First-principles data

| Compound | Space group | Method | Remark | Result | observed |
|---|---|---|---|---|---|
| ZrWTi₂N₄ | #164 | PET-OMat-S (machine-learned potential) | - | C44 158.0 GPa; Poisson's ratio ν_H in the Hill approximation 0.260; longitudinal sound speed in the polycrystalline material 7.462 km s⁻¹; aggregate shear-wave velocity V_S 4.249 km s⁻¹; Debye temperature Θ_D from the average sound velocity 640.1 K | - |
| Au5Ni3Sn8 | P-3m1 | PET-OMat-S (machine-learned potential) | - | C44 35.20 GPa; Poisson's ratio ν_H in the Hill approximation 0.351; longitudinal sound speed in the polycrystalline material 3.389 km s⁻¹; aggregate shear-wave velocity V_S 1.622 km s⁻¹; Debye temperature Θ_D from the average sound velocity 196.8 K | - |
| rock-salt ZrC | Fm-3m | revPBE | - | C44 149.7 GPa; Poisson's ratio ν_H in the Hill approximation 0.206; longitudinal sound speed in the polycrystalline material 8.108 km s⁻¹; aggregate shear-wave velocity V_S 4.934 km s⁻¹; Debye temperature Θ_D from the average sound velocity 686.5 K | C44 160 GPa (roughly, at room temperature, from phonon dispersion curves), Poisson's ratio 0.2 (face-centred cubic), longitudinal speed of sound 8.24 km/s (298 K), Debye temperature 649 K (calorimetric, per gram-atom of alloy, low-temperature heat capacity) |
| ordered Ge₀.₅Sn₂.₅N₄ | #166 | PET-OMat-S (machine-learned potential) | - | C44 85.18 GPa; Poisson's ratio ν_H in the Hill approximation 0.244; Vickers hardness H_V from an empirical formula 15.02 GPa; longitudinal sound speed in the polycrystalline material 6.449 km s⁻¹; aggregate shear-wave velocity V_S 3.753 km s⁻¹; Debye temperature Θ_D from the average sound velocity 526.2 K | - |
| La₂Fe₃AuSi₄ | #115 | SevenNet-0 (machine-learned potential) | not the ground state | C44 42.75 GPa | - |
| GdYPt₂Sb₂ | #160 | PET-OMat-S (machine-learned potential) | - | C44 45.72 GPa; Poisson's ratio ν_H in the Hill approximation 0.293; longitudinal sound speed in the polycrystalline material 4.003 km s⁻¹; aggregate shear-wave velocity V_S 2.165 km s⁻¹; Debye temperature Θ_D from the average sound velocity 247.9 K | - |
| Cu₂BiSb | #187 | PET-OMAD-S (machine-learned potential) | - | C44 36.39 GPa; Poisson's ratio ν_H in the Hill approximation 0.326; longitudinal sound speed in the polycrystalline material 3.573 km s⁻¹; aggregate shear-wave velocity V_S 1.817 km s⁻¹; Debye temperature Θ_D from the average sound velocity 224.2 K | - |
| Hf2Zr2C3N | R3m | MACE-MPA-0 (machine-learned potential) | - | C44 190.9 GPa; Poisson's ratio ν_H in the Hill approximation 0.217; longitudinal sound speed in the polycrystalline material 7.318 km s⁻¹; aggregate shear-wave velocity V_S 4.399 km s⁻¹; Debye temperature Θ_D from the average sound velocity 622.1 K | - |